Crystal & Space group & Theory & Result & measured \\
\hline
Sr3Be4Si4B4O21 & P21 & r2SCAN & electronic permittivity 2.89; lowest optical vibration at Γ 67 cm⁻¹; highest vibration at Γ, with the longitudinal shift 1225 cm⁻¹; mean frequency of the polar vibrations 119 cm⁻¹ & - \\
ordered Ge$_{0.75}$Si$_{0.25}$ & P$\bar{4}$m2 & r2SCANh & electronic permittivity 13.56; lowest optical vibration at Γ 99 cm⁻¹; highest vibration at Γ, with the longitudinal shift 410 cm⁻¹ & - \\
WO$_3$ & R3c & r2SCAN & electronic permittivity 5.32; lowest optical vibration at Γ 56 cm⁻¹; highest vibration at Γ, with the longitudinal shift 1072 cm⁻¹; mean frequency of the polar vibrations 80 cm⁻¹ & WO3 (P21/c): electronic permittivity 5 (300 K) \\
LaAgTi$_2$O$_6$ & Cmmm & r2SCANh & electronic permittivity 5.85; lowest optical vibration at Γ 38 cm⁻¹; highest vibration at Γ, with the longitudinal shift 841 cm⁻¹ & - \\
BaSbF5 & P4/nmm & r2SCAN & electronic permittivity 2.61 & - \\
In$_4$GeS$_4$ & Pa$\bar{3}$ & r2SCANh & electronic permittivity 6.99; lowest optical vibration at Γ 45 cm⁻¹; highest vibration at Γ, with the longitudinal shift 336 cm⁻¹ & - \\
TiV2O7 & Pa-3 & r2SCAN+U & electronic permittivity 4.72; lowest optical vibration 67 cm⁻¹; highest vibration at Γ, with the longitudinal shift 1051 cm⁻¹; largest principal refractive index 2.17; largest principal Born charge of Ti 8.71 e & - \\
TeO$_2$ & Fdd2 & HSE06 & electronic permittivity 4.04; lowest optical vibration at Γ 133 cm⁻¹; highest vibration at Γ, with the longitudinal shift 791 cm⁻¹ & TeO2 (alpha, tetragonal paratellurite, P41212): electronic permittivity 5.38 (single crystal, along c, 300 K, FT-IR reflectance) \\
TlBaTiNbO6 & R3m & r2SCAN & electronic permittivity 5.74; lowest optical vibration at Γ 92 cm⁻¹; highest vibration at Γ, with the longitudinal shift 820 cm⁻¹; mean frequency of the polar vibrations 202 cm⁻¹ & - \\
SrC$_2$N$_4$H$_2$ & C2/c & r2SCANh & electronic permittivity 2.82; lowest optical vibration at Γ 98 cm⁻¹; highest vibration at Γ, with the longitudinal shift 3474 cm⁻¹ & - \\
Rb3PO4 & Pnma & r2SCAN & electronic permittivity 2.42; lowest optical vibration at Γ 44 cm⁻¹; highest vibration at Γ, with the longitudinal shift 1053 cm⁻¹ & - \\
NaZnAlS$_3$ & Cc & r2SCAN & electronic permittivity 4.21; lowest optical vibration at Γ 77 cm⁻¹; highest vibration at Γ, with the longitudinal shift 522 cm⁻¹ & - \\
NaCa2BiTi4O12 & Pm & r2SCANh & electronic permittivity 5.02; lowest optical vibration at Γ 69 cm⁻¹; highest vibration at Γ, with the longitudinal shift 857 cm⁻¹ & - \\
ZnTiN2 & Pna21 & r2SCAN & electronic permittivity 7.24; lowest optical vibration at Γ 124 cm⁻¹; highest vibration at Γ, with the longitudinal shift 822 cm⁻¹ & - \\
V$_3$SbO$_{10}$ & P4/n & r2SCAN & electronic permittivity 6.32 & - \\
Gd$_3$Y$_{13}$O$_{24}$ & P1 & HSE06, on the structure from r2SCAN & electronic permittivity 3.59 & - \\
MgSiN2 & Pmc21 & r2SCAN & electronic permittivity 4.12; lowest optical vibration at Γ 208 cm⁻¹; highest vibration at Γ, with the longitudinal shift 1048 cm⁻¹ & - \\
NaAu$_3$Ga$_4$S$_8$ & Pbam & r2SCANh & electronic permittivity 5.40; lowest optical vibration at Γ 25 cm⁻¹; highest vibration at Γ, with the longitudinal shift 405 cm⁻¹ & - \\
Gd$_2$Ge$_2$O$_7$ & Fd$\bar{3}$m & HSE06, on the structure from r2SCAN & electronic permittivity 4.06 & - \\
ordered Sc$_{0.125}$Al$_{0.875}$N & P3m1 & r2SCAN & electronic permittivity 4.52; lowest optical vibration at Γ 202 cm⁻¹; highest vibration at Γ, with the longitudinal shift 894 cm⁻¹; mean frequency of the polar vibrations 612 cm⁻¹ & - \\
Cu(BF$_4$)F & Pnma & HSE06, on the structure from r2SCAN+U+rVV10 & electronic permittivity 2.04 & - \\
KGaO$_2$ & Pna2$_1$ & r2SCAN & electronic permittivity 2.93; lowest optical vibration at Γ 62 cm⁻¹; highest vibration at Γ, with the longitudinal shift 789 cm⁻¹; mean frequency of the polar vibrations 145 cm⁻¹ & - \\
Rb$_2$NaSbSeS$_3$ & Cm & r2SCAN & electronic permittivity 3.98 & - \\
Li$_2$Ti$_3$Pd$_2$AuInAl$_2$ & Imm2 & B3LYP & electronic permittivity 23.39; lowest optical vibration at Γ 89 cm⁻¹; highest vibration at Γ, with the longitudinal shift 427 cm⁻¹ & - \\
CdAlSiAs$_3$ & C222$_1$ & HSEsol & electronic permittivity 9.85; lowest optical vibration at Γ 51 cm⁻¹; highest vibration at Γ, with the longitudinal shift 429 cm⁻¹ & - \\
BOF & Pca2$_1$ & r2SCAN & electronic permittivity 2.17; lowest optical vibration at Γ 137 cm⁻¹; highest vibration at Γ, with the longitudinal shift 1415 cm⁻¹ & - \\
Al$_2$VO$_5$ & C2/c & HSE06, on the structure from r2SCAN & electronic permittivity 4.25 & - \\
As$_2$Te$_2$S & R$\bar{3}$m & HSE06+D3 & electronic permittivity 32.34; lowest optical vibration at Γ 53 cm⁻¹; highest vibration at Γ, with the longitudinal shift 277 cm⁻¹ & - \\
B$_2$P$_2$O$_7$F$_2$ & C2 & r2SCAN & electronic permittivity 2.31; lowest optical vibration at Γ 80 cm⁻¹; highest vibration at Γ, with the longitudinal shift 1322 cm⁻¹ & - \\
Lu$_2$W$_3$O$_{12}$ & Pba2 & r2SCANh & electronic permittivity 3.09; lowest optical vibration at Γ 40 cm⁻¹; highest vibration at Γ, with the longitudinal shift 1035 cm⁻¹ & - \\
LuNbO$_4$ & I4$_1$/amd & HSE06 & electronic permittivity 3.65; lowest optical vibration at Γ 71 cm⁻¹; highest vibration at Γ, with the longitudinal shift 933 cm⁻¹ & - \\
TlInSe$_2$ & Fd$\bar{3}$m & r2SCAN & electronic permittivity 14.28; lowest optical vibration 37 cm⁻¹; highest vibration at Γ, with the longitudinal shift 176 cm⁻¹; largest principal refractive index 3.78; mean Born charge of In 4.83 e & - \\